formula & symmetry & case & measured & functional & remark & result \\
\hline
Sn$_{4}$P$_{3}$ & R$\bar{3}$m & (10$\bar{1}$1)-oriented surface, 10.4 Å thick film & - & PBE+D3 & - & work function Φ 4.50 eV \\
FeCoB & Fmmm & - & - & PBEsol & - & lattice parameter a 4.130 Å; lattice constant b 6.944 Å; length of lattice vector c 7.129 Å; density 8.161 g/cm³; mean nearest-neighbor separation 2.105 Å; shortest interatomic distance 2.065 Å \\
ZrRuO$_{4}$ & Cmmm & neutral zirconium-site vacancy, supercell size: 24 atoms, reference: pure elements & - & PBEsol & doubtful: it includes the strain energy of another functional's geometry & formation enthalpy 10.29 eV \\
BiSI & Pnma & - & smallest direct gap 1.63 eV (room-temperature photoluminescence peak) & PBEsol & doubtful: it relaxed to a cell whose proportions differ from the given one's by over 8% & theoretical direct gap E$_{g}$,dir 1.640 eV \\
ZrTiN & Pmn2$_{1}$ & (100)-oriented surface, 6.4 Å thick film & - & LDA & - & work function Φ 3.29 eV \\
Ga$_{2}$Al$_{2}$SbAs$_{3}$ & Fmm2 & - & - & PBEsol & - & compression modulus 66 GPa \\
CdHgZn$_{2}$Se$_{3}$S & Pm & - & - & LDA & - & ΔE$_{mix}$ vs. Pm CdHgZn$_{2}$S$_{4}$ and Pm CdHgZn$_{2}$Se$_{4}$ 15.31 meV atom⁻¹ \\
AlGaSb2 & P-4m2 & - & - & LAK & - & ΔE$_{mix}$ vs. F$\bar{4}$3m GaSb and F$\bar{4}$3m AlSb 2.484 meV atom⁻¹ \\
orthorhombic MoGe$_{2}$ & - & (010)-oriented surface, 7.0 Å thick film & - & PBE & - & mean nearest-neighbor separation 2.575 Å; slab thickness between the outermost nuclei 5.390 Å; shortest interatomic distance 2.536 Å \\
LiNbO3-type LiTaO$_{3}$ & - & (11$\bar{2}$0)-oriented surface, 5.1 Å thick film & - & PBE & - & ionization potential 6.26 eV \\
GeSb$_{2}$Te$_{4}$ & R3m & neutral germanium-site vacancy, supercell size: 28 atoms, reference: pure elements & - & LDA & - & formation enthalpy 0.92 eV \\
Cu$_{2}$ZnSnSeS$_{3}$ & P1 & - & - & PBEsol & - & formation energy per atom -0.46 eV atom⁻¹ \\
Cd$_{3}$SSe$_{2}$ & Cmc2$_{1}$ & (110)-oriented surface, 4.2 Å thick film & - & LAK & doubtful: it includes the strain energy of another functional's geometry & specific surface energy 0.35 J m-2 \\
SnGe$_{3}$ & P3m1 & - & - & PBEsol & - & lattice parameter a 4.156 Å; length of lattice vector c 6.869 Å; density 5.439 g/cm³; mean nearest-neighbor separation 2.514 Å; average distance between Ge and its 4 nearest neighbours 2.541 Å \\
galena (PbS) & Fm-3m & (001) surface, 6.0 Å film & - & PBE & - & specific surface energy 0.10 J m-2 \\
In$_{2}$GaP$_{3}$ & I$\bar{4}$m2 & (100)-oriented surface, 6.1 Å thick film & - & HSE06@PBE & - & theoretical band gap 1.01 eV \\
PbSnS$_{2}$ & C2/m & (100)-oriented surface, 8.2 Å thick film & - & PBEsol & - & specific surface energy 0.28 J m-2 \\
PdTeSe & P3m1 & neutral tellurium-site vacancy, supercell size: 27 atoms, reference: pure elements & - & LDA & - & formation enthalpy 2.01 eV \\
In2GaAs3 & Cc & - & - & PBEsol & - & average distance between In and its 4 nearest neighbours 2.632 Å \\
SnGeO$_{4}$ & Cmmm & (100)-oriented surface, 6.5 Å thick film & - & PBE & - & specific surface energy 0.79 J m-2 \\
Cs$_{3}$SrPb$_{2}$Cl$_{9}$ & P$\bar{3}$m1 & - & - & r2SCAN & - & formation energy per atom -2.05 eV atom⁻¹ \\
Ga$_{2}$TeSe & Cm & isolated sheet, 2 layers thick & - & optB86b-vdW & doubtful & electron affinity (EA) 4.05 eV \\
Au & Im-3m & (110) surface, 6.9 Å film & bulk Au (Fm-3m): band gap 0 eV (a metal, no gap) & PBE+D3(BJ) & - & theoretical band gap 0.00 eV \\
cubic Laves phase CaRh$_{2}$ & - & platinum dopant on a rhodium site, 1 in every 16 substituted & - & PBEsol & - & D(E) averaged from about 0.4 eV below to about 0.4 eV above E$_{F}$ 1.012 states/eV per atom \\
Ga2S2Te & I41md & - & - & BLYP & - & theoretical largest spacing between adjacent energy levels near the Fermi level 2.008 eV; theoretical energy gap between occupied and unoccupied states 2.008 eV \\
ZrTi4N5 & I4/m & (001) surface, 6.4 Å film & - & PBEsol & doubtful & D(E) averaged from about 0.2 eV below to about 0.2 eV above E$_{F}$ 0.440 states/eV per atom \\
MnFePtGa & F$\bar{4}$3m & (110)-oriented surface, 8.5 Å thick film & - & MACE-MPA-0 (machine-learned potential) & - & specific surface energy 1.52 J m-2 \\
Sn3H & - & sheet & - & PBE & - & lattice parameter a 4.709 Å; lattice constant b 6.660 Å; thickness d from the bottommost to the topmost atom 14.49 Å \\
RuNiSnSi & Pmn2$_{1}$ & - & - & PBE & - & D(E) averaged from about 0.4 eV below to about 0.4 eV above E$_{F}$ 0.460 states/eV per atom; Voigt–Reuss–Hill shear modulus 59.74 GPa; Hill Young's modulus E$_{H}$ 156.9 GPa; frequency of the highest optical mode at Γ in the computed cell 397.2 cm-1 \\
2H-WS$_{2}$ & P6$_{3}$/mmc & - & band gap 1.4 eV (layered van der Waals crystal, 300 K, ionic liquid-gated ambipolar transistor transfer curves) & HSE06 & - & theoretical largest spacing between adjacent energy levels near the Fermi level 1.592 eV; theoretical energy gap between occupied and unoccupied states 1.592 eV \\
Si2GeSn & P3m1 & - & - & SevenNet-l3i5 (machine-learned potential) & - & formation energy per atom 0.16 eV atom⁻¹ \\
Ga$_{3}$AlAsP$_{2}$Sb & Aem2 & silicon dopant on an aluminum site, 1 in every 4 substituted & - & PBEsol & doubtful & energy of substitution 1.53 eV \\